Calculated properties

[r2SCAN] orthorhombic LaBCO [Pmmm]: single-crystal elastic constant C11 = 214 GPa, single-crystal elastic constant C12 = 111 GPa, single-crystal elastic constant C13 = 72.8 GPa, single-crystal elastic constant C22 = 238 GPa, single-crystal elastic constant C23 = 69.4 GPa, single-crystal elastic constant C33 = 179 GPa
[r2SCAN+rVV10] monoclinic BaGeP [P21/m]: single-crystal elastic constant C11 = 62.5 GPa, single-crystal elastic constant C12 = 44.3 GPa, single-crystal elastic constant C13 = 6.7 GPa, single-crystal elastic constant C22 = 48.0 GPa, single-crystal elastic constant C23 = 15.5 GPa, single-crystal elastic constant C33 = 94.0 GPa
[r2SCAN+rVV10] Ba2BiInS5 [Cmc21]: single-crystal elastic constant C44 = 21.4 GPa, single-crystal elastic constant C55 = 36.8 GPa, single-crystal elastic constant C66 = 26.1 GPa
[r2SCAN] Zn3GaAlSe6 [R3]: single-crystal elastic constant C15 = -0.1 GPa
[r2SCAN+rVV10] triclinic C12H11N3O2 [P-1]: single-crystal elastic constant C11 = 31.7 GPa, single-crystal elastic constant C12 = 9.5 GPa, single-crystal elastic constant C13 = 12.0 GPa, single-crystal elastic constant C22 = 15.2 GPa, single-crystal elastic constant C23 = 6.0 GPa, single-crystal elastic constant C33 = 33.6 GPa
[r2SCAN] trigonal RbBi(SeO4)2 [P-3]: single-crystal elastic constant C15 = -2.0 GPa
[r2SCAN] monoclinic Ta2O3(SO3)2 [P21/c]: single-crystal elastic constant C44 = 53.2 GPa, single-crystal elastic constant C55 = 58.5 GPa, single-crystal elastic constant C66 = 34.8 GPa, single-crystal elastic constant C15 = -1.4 GPa, single-crystal elastic constant C25 = -1.2 GPa, single-crystal elastic constant C35 = -2.3 GPa
[r2SCAN] cubic La3Sc5O12 [Ia-3d]: single-crystal elastic constant C11 = 231 GPa, single-crystal elastic constant C12 = 86.6 GPa, single-crystal elastic constant C44 = 57.0 GPa
[r2SCAN] Ag3PO4 [C2/c]: single-crystal elastic constant C44 = 9.5 GPa, single-crystal elastic constant C55 = 16.6 GPa, single-crystal elastic constant C66 = 18.8 GPa, single-crystal elastic constant C15 = -2.3 GPa, single-crystal elastic constant C25 = 1.3 GPa, single-crystal elastic constant C35 = 0.1 GPa
[r2SCAN+rVV10] monoclinic TaWSe4 [Pm]: single-crystal elastic constant C44 = 14.9 GPa, single-crystal elastic constant C55 = 14.4 GPa, single-crystal elastic constant C66 = 71.1 GPa, single-crystal elastic constant C15 = -3.5 GPa, single-crystal elastic constant C25 = 3.3 GPa, single-crystal elastic constant C35 = 0.2 GPa
[r2SCAN] orthorhombic Y6AgGa5 [Cmmm]: single-crystal elastic constant C44 = 52.6 GPa, single-crystal elastic constant C55 = 53.6 GPa, single-crystal elastic constant C66 = 19.9 GPa
[r2SCAN] triclinic Zr2ON2 [P1]: single-crystal elastic constant C24 = -0.1 GPa, single-crystal elastic constant C25 = 0.8 GPa, single-crystal elastic constant C26 = -6.4 GPa, single-crystal elastic constant C34 = -0.8 GPa, single-crystal elastic constant C35 = -0.6 GPa, single-crystal elastic constant C36 = 5.7 GPa
[r2SCAN] orthorhombic Pt3Cu2Al [Cmmm]: single-crystal elastic constant C11 = 298 GPa, single-crystal elastic constant C12 = 166 GPa, single-crystal elastic constant C13 = 190 GPa, single-crystal elastic constant C22 = 298 GPa, single-crystal elastic constant C23 = 187 GPa, single-crystal elastic constant C33 = 236 GPa
[r2SCAN] Co2NiGe2 [Pmma]: single-crystal elastic constant C44 = 108 GPa, single-crystal elastic constant C55 = 60.5 GPa, single-crystal elastic constant C66 = 111 GPa
[r2SCAN+rVV10] monoclinic C3H4N4Na2O7 [C2/c]: single-crystal elastic constant C11 = 59.1 GPa, single-crystal elastic constant C12 = 22.6 GPa, single-crystal elastic constant C13 = 30.0 GPa, single-crystal elastic constant C22 = 32.7 GPa, single-crystal elastic constant C23 = 16.6 GPa, single-crystal elastic constant C33 = 71.0 GPa
[r2SCAN] Sc5MgAl4 [P4/mmm]: single-crystal elastic constant C11 = 94.3 GPa, single-crystal elastic constant C12 = 64.4 GPa, single-crystal elastic constant C13 = 64.5 GPa, single-crystal elastic constant C33 = 91.0 GPa, single-crystal elastic constant C44 = 90.7 GPa, single-crystal elastic constant C66 = 84.6 GPa
[r2SCAN] Nb2S [C2/m]: single-crystal elastic constant C44 = 67.3 GPa, single-crystal elastic constant C55 = 35.1 GPa, single-crystal elastic constant C66 = 76.2 GPa, single-crystal elastic constant C15 = 2.5 GPa, single-crystal elastic constant C25 = -5.5 GPa, single-crystal elastic constant C35 = -10.3 GPa
[r2SCAN+rVV10] monoclinic Sn5O6 [P21/c]: single-crystal elastic constant C11 = 38.2 GPa, single-crystal elastic constant C12 = 11.1 GPa, single-crystal elastic constant C13 = 10.7 GPa, single-crystal elastic constant C22 = 77.6 GPa, single-crystal elastic constant C23 = 44.1 GPa, single-crystal elastic constant C33 = 118 GPa
[r2SCAN] orthorhombic Ta4Mn3Ru [Pmmm]: single-crystal elastic constant C11 = 491 GPa, single-crystal elastic constant C12 = 148 GPa, single-crystal elastic constant C13 = 144 GPa, single-crystal elastic constant C22 = 424 GPa, single-crystal elastic constant C23 = 211 GPa, single-crystal elastic constant C33 = 421 GPa
[r2SCAN] SrYAgIn [F-43m]: single-crystal elastic constant C11 = 56.3 GPa, single-crystal elastic constant C12 = 43.3 GPa, single-crystal elastic constant C44 = 29.8 GPa
[r2SCAN+U] cubic cesium hexanitrocobaltate(III) [Fm-3]: single-crystal elastic constant C11 = 43.4 GPa, single-crystal elastic constant C12 = 9.0 GPa, single-crystal elastic constant C44 = 7.6 GPa
[r2SCAN+rVV10] monoclinic manganese antimony telluride [C2/m]: single-crystal elastic constant C11 = 53.7 GPa, single-crystal elastic constant C12 = 26.5 GPa, single-crystal elastic constant C13 = 14.5 GPa, single-crystal elastic constant C22 = 68.5 GPa, single-crystal elastic constant C23 = 15.0 GPa, single-crystal elastic constant C33 = 35.3 GPa
[r2SCAN+rVV10] monoclinic Ba2InSbO [P21/m]: single-crystal elastic constant C11 = 59.1 GPa, single-crystal elastic constant C12 = 18.4 GPa, single-crystal elastic constant C13 = 19.9 GPa, single-crystal elastic constant C22 = 76.2 GPa, single-crystal elastic constant C23 = 35.7 GPa, single-crystal elastic constant C33 = 51.5 GPa
[r2SCAN] RhPtCu2 [C2/m]: single-crystal elastic constant C46 = 11.7 GPa
[r2SCAN+rVV10] monoclinic C5H7ClNO4PZn [P21/c]: single-crystal elastic constant C44 = 13.3 GPa, single-crystal elastic constant C55 = 12.0 GPa, single-crystal elastic constant C66 = 6.6 GPa, single-crystal elastic constant C15 = -8.2 GPa, single-crystal elastic constant C25 = -6.2 GPa, single-crystal elastic constant C35 = -7.8 GPa
[r2SCAN] triclinic Yb2(C2O4)(HPO3)2·4H2O [P-1]: single-crystal elastic constant C11 = 118 GPa, single-crystal elastic constant C12 = 30.5 GPa, single-crystal elastic constant C13 = 28.9 GPa, single-crystal elastic constant C22 = 128 GPa, single-crystal elastic constant C23 = 31.5 GPa, single-crystal elastic constant C33 = 81.1 GPa
[r2SCAN] monoclinic CaNiZn [C2/m]: single-crystal elastic constant C11 = 71.3 GPa, single-crystal elastic constant C12 = 47.0 GPa, single-crystal elastic constant C13 = 38.3 GPa, single-crystal elastic constant C22 = 117 GPa, single-crystal elastic constant C23 = 33.0 GPa, single-crystal elastic constant C33 = 80.8 GPa
[r2SCAN] monoclinic RbGaH2AsO4F3 [C2/c]: single-crystal elastic constant C46 = 4.6 GPa
[r2SCAN] monoclinic BaP4O11 [P21/c]: single-crystal elastic constant C44 = 17.6 GPa, single-crystal elastic constant C55 = 13.2 GPa, single-crystal elastic constant C66 = 16.9 GPa, single-crystal elastic constant C15 = -5.0 GPa, single-crystal elastic constant C25 = -6.1 GPa, single-crystal elastic constant C35 = -9.9 GPa
[r2SCAN+rVV10] C5H10N3O4P [P-1]: single-crystal elastic constant C11 = 48.2 GPa, single-crystal elastic constant C12 = 10.1 GPa, single-crystal elastic constant C13 = 19.6 GPa, single-crystal elastic constant C22 = 18.9 GPa, single-crystal elastic constant C23 = 16.4 GPa, single-crystal elastic constant C33 = 29.5 GPa
[r2SCAN] AgRhF6 [P-1]: single-crystal elastic constant C44 = 15.7 GPa, single-crystal elastic constant C55 = 29.0 GPa, single-crystal elastic constant C66 = 15.7 GPa, single-crystal elastic constant C14 = -8.5 GPa, single-crystal elastic constant C15 = 8.7 GPa, single-crystal elastic constant C16 = -0.4 GPa
[r2SCAN] cubic zirconium mononitride: single-crystal elastic constant C11 = 555 GPa, single-crystal elastic constant C12 = 119 GPa, single-crystal elastic constant C44 = 125 GPa; vs measured: C11 = 471 GPa (295 K, neutron scattering), C12 = 88 GPa (rock salt), C44 = 138 GPa (rock salt)